Simulation summary

[vdW-DF-cx] alpha-PbO (space group P4/nmm), +1.5% biaxial strain in the (001) plane: electron effective mass m* = 0.31 mₑ
[MEAM (force field)] intermetallic MnFeNi (space group P3m1, no. 156): V/N = 11.7 Å³ per atom
[GGA-PBEsol] titanium cobalt silicide Ti3CoSi8 (space group Pm-3m, no. 221): formation energy per atom = -0.20 eV atom⁻¹
[GGA-PBEsol] SnSi7C8 (space group R3m, no. 160), shear strain of +6.75% between the [11-20] and [1-100] directions: mean distance to the closest neighbouring atom = 1.889 angstrom, shortest bond length from Si to its first coordination sphere = 1.844 angstrom, largest Si–ligand distance in the first coordination shell = 1.952 angstrom
[rev-vdW-DF2] Mo4SSeTe6 (space group P3m1, no. 156), +0.75% uniaxial deformation along [11-20]: V/N = 23.8 Å³ per atom
[GGA-PBEsol] intermetallic CoPtNiAl3 (space group Amm2, no. 38): V/N = 12.5 Å³ per atom
[HSEsol] barium titanium tin oxide Ba2TiSnO6 (space group P4mm, no. 99), biaxially strained by +1% in the (001) plane, cell otherwise fixed: computed band-gap energy = 3.46 eV
[HSE06@PBE] cadmium zinc oxide CdZn3O4 (space group Cm, no. 8): computed band-gap energy = 1.86 eV [measured: CdZn3O4 (alloy, P63mc): band gap 2.46 eV (film, near-band-edge luminescence)]
[GGA-PBEsol] hafnium nickel antimonide Hf6NiSb2 (space group P-62m, no. 189), biaxially strained by +0.5% in the (0001) plane: V/N = 20.1 Å³ per atom
[HSE06+D3(BJ)] K2SnGeCl6 (space group P4/mmm), at 4 GPa: computed band-gap energy = 0.00 eV
[GGA-PBEsol] intermetallic Fe2CoNi (space group P2/m, no. 10), under uniaxial strain of +2% in the [010] direction, other dimensions fixed: density of states N(E) averaged over approximately EF ± 0.2 eV = 0.988 states/eV per atom, average Fermi velocity = 2.661 10⁵ m/s, DOS spin polarization near EF = -62.77 %, largest atomic spin magnetic moment = 2.544 μ_B, ΔE vs. the undeformed cell = 4.679 meV atom⁻¹, stress along the uniaxial loading direction (positive for tension) = 7.043 GPa
[DFT-LDA] strontium hafnium tin oxide Sr2HfSnO6 (space group I4/m, no. 87): lowest zone-center optical phonon frequency (negative if imaginary) = -77.67 cm^-1